DFT results

Q: What does HSE06+D3(BJ) give for Br on the Te site in skippenite (Bi₂Se₂Te) (R3̄m, rhombohedral) (sublattice concentration 1/7) (remark: doubtful: the k-mesh, or the interpolation on it, may be too coarse)?
A: The theoretical maximum gap around the Fermi energy is 0.916 eV.
As measured, undoped Bi2Se2Te (alloy, R-3m) has a band gap of 0.25 eV (ARPES at 10-80 K).

Q: What does DFT-r2SCAN give for a neutral In vacancy (site 4 of 4) in rhombohedral Al₄In₄PAs₇ (R3m, rhombohedral) (48-site supercell)?
A: The theoretical maximum gap around the Fermi energy is 0.592 eV and the theoretical ε(lowest unoccupied) − ε(highest occupied) is 0.000 eV.

Task: estimate the DFT-HSE06 result for a neutral O vacancy (site 2 of 4) in monoclinic BiNiLaBaO₆ (Cm, monoclinic) (30-site supercell).
Answer: theoretical maximum gap around the Fermi energy 0.916 eV and theoretical ε(lowest unoccupied) − ε(highest occupied) 0.916 eV

Task: estimate the DD-PBE0 result for neutral interstitial Li in triclinic TeBr₄ (P1̄, triclinic) (30-site supercell) (remark: doubtful).
Answer: theoretical maximum gap around the Fermi energy 1.518 eV

Q: What does DFT-HSE06 give for Cl on the F site (4-fold site) in rhombohedral AgScNa₂F₆ (R3, rhombohedral) (sublattice concentration 1/24)?
A: The theoretical maximum gap around the Fermi energy is 4.729 eV and the theoretical ε(lowest unoccupied) − ε(highest occupied) is 4.729 eV.

Q: What does DFT-HSE06 give for a neutral Al-on-Fe antisite defect in cubic AlFeRuTa (F4̄3m, cubic) (32-site supercell) (remark: doubtful)?
A: The theoretical maximum gap around the Fermi energy is 1.228 eV, the net magnetic moment of the simulation cell (spin only) is 0.250 μ_B and the maximum atom-resolved spin moment is 0.238 μ_B.

Task: estimate the GFN1-xTB (tight binding) result for Sn substituting for Ge in GeSi7 (P-4m2) (1 in 4).
Answer: theoretical maximum gap around the Fermi energy 0.282 eV and theoretical ε(lowest unoccupied) − ε(highest occupied) 0.282 eV

Q: What does DFT-PBEsol give for a neutral As vacancy (site 4 of 4) in triclinic CdRbGeAs₂ (P1̄, triclinic) (40-site supercell) (remark: doubtful)?
A: The theoretical maximum gap around the Fermi energy is 0.412 eV.

Q: What does r2SCANh give for hexagonal Bi₂Ge₃O₉ (P6₃/m, hexagonal)?
A: The theoretical maximum gap around the Fermi energy is 4.420 eV and the theoretical ε(lowest unoccupied) − ε(highest occupied) is 4.420 eV.

Task: estimate the vdW-DF-C09 result for Ir on the Ta site in orthorhombic TaLaO₄ (sublattice concentration 1/4) (remark: doubtful).
Answer: theoretical maximum gap around the Fermi energy 1.647 eV

Task: estimate the DFT (LDA) result for Bi substituting for Mg in MgAl2O4 spinel (Fd-3m) (1 in 8).
Answer: theoretical maximum gap around the Fermi energy 3.446 eV and theoretical ε(lowest unoccupied) − ε(highest occupied) 0.000 eV

Q: What does vdW-DF give for Na on the In site in orthorhombic InLaO₃ (sublattice concentration 1/8)?
A: The theoretical maximum gap around the Fermi energy is 3.294 eV and the theoretical ε(lowest unoccupied) − ε(highest occupied) is 0.000 eV.